First-principles data

We ran GW (G₀W₀@r2SCAN) on trigonal GeBi₂Sb₂Se₇ in P3̄m1, #164 and found that its calculated band gap is 0.51 eV.
We ran GW (G₀W₀@HSE06) on cubic Ba₃PbO₅ in P4̄3m, #215 and found that its calculated band gap is 2.37 eV.
When cubic TiWMn₄ in F4̄3m, #216 is calculated with r2SCAN-L, the calculated band gap is 0.00 eV.
We ran LDA (VWN) on NiAl2 in Fm-3m (on the lattice of NiSi2) and found that its calculated band gap is 0.00 eV.
When hexagonal ScPdSn in P6̄2m, #189 (-2% axial strain in the [0001] direction) is calculated with GGA-PBEsol, the calculated band gap is 0.00 eV.
When monoclinic CoPt₂Ni₈ in C2/m, #12 is calculated with HISS, the calculated band gap is 0.00 eV.
We ran HSE06 on tetragonal K₅PdAgO₂ in P4/mmm, #123 (+2% axial strain in the [001] direction) and found that its calculated band gap is 0.98 eV.
We ran mBEEF on chalcopyrite CdSnAs₂ (+1.5% (001) biaxial strain) and found that its calculated band gap is 0.00 eV. As measured, unstrained CdSnAs2 (I-42d) has a band gap of 0.26 eV.
When monoclinic Mg₂Zn₂CdSe₄Te in Cm, #8 (ordering with R3m symmetry, 20% of pairs unlike) is calculated with HSE06, the calculated band gap is 1.53 eV.
We ran HSE06 on CuGaOTe in P4/nmm (on the lattice of CuAlOTe) and found that its calculated band gap is 0.00 eV.
We ran AM05 on trigonal Ni₂Ag₂In₅Bi in P3m1, #156 and found that its calculated band gap is 0.00 eV.
When tetragonal InGaSb₂ in P4/mmm, #123 (+2% axial strain in the [110] direction) is calculated with LDA (VWN), the calculated band gap is 0.00 eV. Measurements on unstrained Ga0.5In0.5Sb (alloy, F-43m) find a band gap of 0.34 eV.
We ran PBEsol0 on monoclinic Sr₂MnWO₆ in P2₁/c, #14 (+1.6% (100) biaxial strain) (remark: not the ground state) and found that its calculated band gap is 3.38 eV.
When tetragonal Sc₂PdCu₂ in I4/mmm, #139 is calculated with HISS, the calculated band gap is 0.00 eV.
We ran rVV10 on monoclinic In₄PbGe₃Te₄ in Pm, #6 (+1.5% (001) biaxial strain) and found that its calculated band gap is 0.00 eV.
When rhombohedral HgMg₄Se₂Te₃ in R3m, #160 (-0.8% axial strain in the [112̄0] direction) is calculated with AM05, the calculated band gap is 0.95 eV.
When tetragonal Cs₂InH₅ in P4/mmm, #123 (+1% axial strain in the [110] direction) is calculated with LDA, the calculated band gap is 1.25 eV.
When NbPtS2Se2 in Cm is calculated with rev-vdW-DF2, the calculated band gap is 0.00 eV.
We ran HSE06+D3(BJ) on rhombohedral CaSbTe₃ in R3̄, #148 and found that its calculated band gap is 1.48 eV.
When tetragonal TaTiW₂ in P4/mmm, #123 is calculated with LDA, the calculated band gap is 0.00 eV.
When tetragonal PtAlIn in P4/nmm, #129 is calculated with rev-vdW-DF2, the calculated band gap is 0.00 eV.
When monoclinic Sr₃MoO₆ in C2/m, #12 (10 GPa) is calculated with r²SCAN, the calculated band gap is 2.66 eV.
We ran HSE12s+SOC on monoclinic CuAgPO₃ in Pc, #7 and found that its calculated band gap is 2.24 eV.
When triclinic CH₃N₃O₂S in P1̄, #2 (+1% axial strain in the [001] direction) is calculated with DD-r2SCANH, the calculated band gap is 8.23 eV.